First-principles data

## SrMgZn, (001) film, about 8 Å thick (on the ordered crystal's own axes), with Ca for the outermost Sr
optPBE-vdW results
electronic density of states near the Fermi level (within about 0.2 eV): 0.726 states/eV per atom

## CsKPdH$_4$ in I$\bar{4}$m2, #119, H$_{\mathrm{i}}$ (q = 0), 56 atoms per supercell
GGA-PBEsol results
total spin magnetic moment of the cell: 1 μB
largest on-site spin moment: 0.166 μB

## In5N4P in R3m, (11-20) surface, 7.2 Å film
HSE06 results
theoretical band gap: 0.94 eV

## ordered Sn$_{0.5}$Si$_{0.125}$Ge$_{0.375}$ in Pm, #6, v$_{\mathrm{Ge}}$ (q = 0) (next to 1 Si and 3 Sn), 32 atoms per supercell
GGA-PBEsol results
theoretical occupied-unoccupied gap: 0.000 eV

## MnGeSe$_4$ in P2/m, #10
OFR2 results
electronic density of states near the Fermi level (within about 0.2 eV): 0.284 states/eV per atom
near-E$_F$ spin polarization: 6.49 %
largest on-site spin moment: 2.953 μB

## Y$_2$AgZn$_3$Ga$_4$ in P$\bar{4}$m2, #115, In$_{\mathrm{Zn}}$ (4-fold site), 1 of 12 replaced
GGA-PBEsol results
ΔE$_{sub}$: 0.05 eV

## Y$_3$Cu$_2$Ga$_9$ in C2/m, #12, v$_{\mathrm{Ga}}$ (q = 0) (6-fold site), 28-atom supercell, referenced to the pure elements
MACE-MPA-0 (machine-learned potential) results
energy of formation: 0.89 eV

## V$_4$Ni$_5$ in I4/mmm, #139
HISS results
electronic density of states near the Fermi level (within about 0.4 eV): 0.687 states/eV per atom

## Mg4Pt3 in R-3m, (0001) surface, 7.1 Å film
r²SCAN results
avg. NN distance r$_{NN}$: 2.660 angstrom
film thickness t from the outermost nuclear positions: 5.312 angstrom
minimum distance between any two atoms: 2.656 angstrom

## Rb$_2$ReCl$_6$ in Fm$\bar{3}$m, #225, (111)-oriented surface, 11.5 Å thick layer
HSEsol results
remark: not the ground state
net magnetic moment μ: 0.33 μB per atom

## In2Al in C2/c, (001) surface, 6.7 Å film
HISS results
electronic density of states near the Fermi level (within about 0.2 eV): 0.330 states/eV per atom

## SrScPt$_2$Zn in I$\bar{4}$m2, #119
GGA-PBEsol results
electronic density of states near the Fermi level (within about 0.4 eV): 0.536 states/eV per atom

## Fe$_2$Al$_3$ in I4/mmm, #139, v$_{\mathrm{Fe}}$ (q = 0), supercell size: 25 atoms, chemical potential limit: Fe-rich
SCAN+rVV10 results
remark: doubtful: it includes the strain energy of another functional's geometry
energy of formation: 1.15 eV

## ZrVN$_2$ in P3m1, #156
GGA-PBEsol results
E$_f$: -1.46 eV atom⁻¹

## beta-molybdenum digermanide in I4/mmm, #139, Au$_{\mathrm{Mo}}$, 1 of 16 replaced
r²SCAN results
lattice parameter a: 3.332 angstrom
lattice constant c: 8.226 angstrom
average distance from the impurity site to the 10 nearest atoms: 2.791 angstrom
ΔV/V (per-atom volumes): 1.182 %

## Sn$_2$AsTe in R3m, #160, (11$\bar{2}$0)-oriented surface, 6.1 Å thick layer
GGA-PBEsol results
work function φ: 4.59 eV

## Mg$_4$In$_3$ in P6$_3$/m, #176, (0001)-oriented surface, 13.2 Å thick layer
r²SCAN results
theoretical band gap: 0.00 eV

## 1T-tantalum disulfide in P$\bar{3}$m1, #164, Pb$_{\mathrm{Ta}}$, 1 of 18 replaced
HSE06+D3(BJ) results
remark: doubtful: the cells may differ in a second way, such as a distortion that only some of them made, so their differences needn't come from the stated change
electronic density of states near the Fermi level (within about 0.4 eV): 0.310 states/eV per atom

## InAl$_5$N$_3$P$_3$ in P3m1, #156, Ge$_{\mathrm{P}}$ (next to 3 Al and 1 In), 1 of 12 replaced
r²SCAN results
lattice parameter a: 3.533 angstrom
lattice constant c: 17.38 angstrom
average distance from the impurity site to the 4 nearest atoms: 2.358 angstrom
ΔV/V (per-atom volumes): 0.215 %

## HfZrCoSi$_2$ in I$\bar{4}$m2, #119
GGA-PBEsol results
remark: doubtful: it relaxed to a cell whose proportions differ from the given one's by over 8%
net magnetic moment μ: 0.19 μB per atom

## Ca$_2$MgO$_3$ in Immm, #71
HSE06 results
E$_f$: -2.84 eV atom⁻¹

## RbAg3CdC6N6 in P312, neutral N vacancy, 34-atom cell, from the pure elements
GGA-PBEsol results
energy of formation: 5.57 eV

## Ta$_4$V$_2$Si$_5$ in C2/c, #15, Sb$_{\mathrm{Si}}$ (next to 3 Si, 5 Ta and 2 V), 1 of 20 replaced
GGA-PBEsol results
electronic density of states near the Fermi level (within about 0.4 eV): 0.566 states/eV per atom

## CdZn3S4 in Cm, (010) surface, 9.6 Å film
LDA results
theoretical direct band gap: 2.059 eV
experimental value: Cd0.25Zn0.75S (alloy, P63mc): band gap = 3.2 eV (film, optical absorption)

## RbAgInCl$_6$ in C2, #5, (100)-oriented surface, 3.5 Å thick layer
GGA-PBEsol results
electronic density of states near the Fermi level (within about 0.2 eV): 0.370 states/eV per atom

## half-Heusler MgNiSb in F$\bar{4}$3m, #216, Cd$_{\mathrm{Mg}}$, 1 of 8 replaced
optPBE-vdW results
electronic density of states near the Fermi level (within about 0.4 eV): 0.496 states/eV per atom

## ordered Hg$_{0.5}$Zn$_{0.5}$Te in P2, #3, Au$_{\mathrm{Hg}}$ (site 1 of 2), 1 of 6 replaced
WC results
theoretical occupied-unoccupied gap: 0.000 eV

## CuHg2BS4 in C2
HSE06 results
theoretical band gap: 1.27 eV

## In$_4$HgTe$_3$ in P2/c, #13
GGA-PBEsol results
incompressibility: 40 GPa

## Hf$_5$Co$_4$Pd in P4/mmm, #123, (101)-oriented surface, 9.2 Å thick layer
PBEsol+SOC results
electronic density of states near the Fermi level (within about 0.2 eV): 1.056 states/eV per atom
largest on-site spin moment: 0.814 μB
maximum absolute m$_{orb}$ over all atomic sites: 0.053 μB

## In$_4$GaP$_4$Sb in Imm2, #44, (100)-oriented surface, 4.2 Å thick layer
r²SCAN results
avg. NN distance r$_{NN}$: 2.466 angstrom
film thickness t from the outermost nuclear positions: 4.678 angstrom
minimum distance between any two atoms: 2.283 angstrom

## WC-type ruthenium monoboride, (11$\bar{2}$0)-oriented surface, 9.9 Å thick layer
r²SCAN results
electronic density of states near the Fermi level (within about 0.2 eV): 0.414 states/eV per atom